Computed values

* K4ZnSb2 (R-3m), Ag substituting for Zn, 1 in 4: DFT-r2SCAN a-axis length 5.973 Å, c 29.16 Å, mean dopant-site bond length (CN = 2) 2.621 Å, change in average atomic volume 0.233 %
* hexagonal YPd2Al (P63/mmc, #194): DFT-r2SCAN a-axis length 4.349 Å, c 9.140 Å [measured: a = 4.339, c = 9.105 Å (single crystal, single-crystal X-ray diffraction)]